Calculated properties

Task: estimate the GFN1-xTB (tight binding) result for W3VSe8 (space group Pmm2, #25) (under biaxial strain of -1.5% in the (010) plane).
Answer: atomic volume 17.6 A^3/atom

Task: estimate the MACE-MPA-0 (machine-learned potential) result for RhSn2 (space group I4/mcm) (-1% biaxial strain in the (001) plane).
Answer: atomic volume 19.9 A^3/atom
In experiments on unstrained RhSn2 (I4/mcm), the volume is 19.25 Å³/atom (diffraction).